Calculated properties

rhombohedral PAt3 (R-3), (0001) biaxial strain, ε∥ = +1.5%, ε⊥ = 0 by rev-vdW-DF2 -> calculated lowest direct band-gap energy E_dir 1.404 eV
C34H44 (P-1), at 1 GPa by BEEF-vdW -> calculated lowest direct band-gap energy E_dir 1.536 eV
monoclinic Y4AlSiNO8 (P21/c) by HSE06 -> calculated lowest direct band-gap energy E_dir 5.415 eV
cubic SiO2 (Ia-3d) by PBEsol -> calculated lowest direct band-gap energy E_dir 5.693 eV; vs measured: SiO2 (P42/mnm): optical gap = 8.75 eV (single crystal, 290 K, optical absorption threshold)